Calculated properties

We ran r²SCAN on In₃GaO₆ (indium gallium oxide) [No. 146] (remark: doubtful: it includes the strain energy of another functional's geometry) and found that its enthalpy of formation is -1.89 eV per atom. We ran PET-MAD-S 1.6 (machine-learned potential) on RbGaCuN₂ (rubidium gallium copper nitride) [No. 115] and found that its enthalpy of formation is 0.14 eV per atom. When fluorite-type tin dioxide is calculated with r2SCAN+D3(BJ) (remark: doubtful: it includes the strain energy of another functional's geometry), the enthalpy of formation is -1.75 eV per atom. As measured, SnO2 (tetragonal, P42/mnm) has a formation enthalpy of -2.01 eV/atom (293 K). When Pb₂Si₂Se₃Te₃ [No. 8] is calculated with PET-OMat-S (machine-learned potential) (remark: doubtful: it includes the strain energy of another functional's geometry), the enthalpy of formation is -0.16 eV per atom. We ran GGA-PBEsol on HfSi₂O₆ [No. 21] and found that its enthalpy of formation is -3.05 eV per atom. We ran GGA-PBE on KLi₂PS₄ [No. 121] and found that its enthalpy of formation is -0.98 eV per atom. When CdIn₂Se₂Te₂ [No. 40] is calculated with r²SCAN (remark: doubtful: it includes the strain energy of another functional's geometry), the enthalpy of formation is -0.59 eV per atom. We ran GGA-PBEsol on HfTlAlBi₂ intermetallic [No. 115] and found that its enthalpy of formation is 0.15 eV per atom. When Tl₄CoO₃ (thallium cobalt oxide) [No. 15] is calculated with PBE+U, the enthalpy of formation is -0.87 eV per atom. We ran LDA on AlGa₃Bi₄ intermetallic [No. 215] (remark: doubtful: it includes the strain energy of another functional's geometry) and found that its enthalpy of formation is 0.07 eV per atom. When SiGe [No. 44] is calculated with rSCAN, the enthalpy of formation is 0.02 eV per atom. When orthorhombic platinum silicide [No. 62] is calculated with PET-OMat-S (machine-learned potential), the enthalpy of formation is -0.67 eV per atom. Experiment gives it a formation enthalpy of -120 kJ/mol (298.15 K). When TaSiGe [No. 22] is calculated with r²SCAN, the enthalpy of formation is -0.26 eV per atom. When Pb₂InPO₆ [No. 123] is calculated with LDA, the enthalpy of formation is -1.61 eV per atom. When RuAg3 [Cmmm] is calculated with r²SCAN (remark: doubtful: it includes the strain energy of another functional's geometry), the enthalpy of formation is 0.35 eV per atom. When Al₂SeS [No. 187] is calculated with PET-OMat-S+D3(BJ) (machine-learned potential), the enthalpy of formation is -0.77 eV per atom. When MgCdNiF₆ (magnesium cadmium nickel fluoride) [No. 163] is calculated with PBE+U, the enthalpy of formation is -2.89 eV per atom. We ran revPBE on Sn3GeSi2N8 [Pm] (remark: doubtful: it includes the strain energy of another functional's geometry) and found that its enthalpy of formation is 0.03 eV per atom. When Mn₂AlC₂ (manganese aluminum carbide) [No. 65] is calculated with r²SCAN (remark: doubtful: it includes the strain energy of another functional's geometry), the enthalpy of formation is 0.51 eV per atom. When TiMoN₂ (titanium molybdenum nitride) [No. 174] is calculated with optB88-vdW (remark: doubtful: it includes the strain energy of another functional's geometry), the enthalpy of formation is -1.32 eV per atom. When mercurous bromide (HgBr) [No. 139] is calculated with LDA, the enthalpy of formation is -0.64 eV per atom. Experiment gives it a formation enthalpy of -206.9 kJ/mol for Hg2Br2 (compiled standard thermodynamic table). We ran rVV10 on CdSnSe2 [P-6m2] and found that its enthalpy of formation is -0.28 eV per atom. When Sr₂MgReS₆ (strontium magnesium rhenium sulfide) [No. 225] (relaxed from Fm-3m) is calculated with MACE-MPA-0 (machine-learned potential), the enthalpy of formation is -0.97 eV per atom. When Sr₂Ti₂Bi₂OF₂ [No. 139] is calculated with SevenNet-0 (machine-learned potential), the enthalpy of formation is -2.12 eV per atom.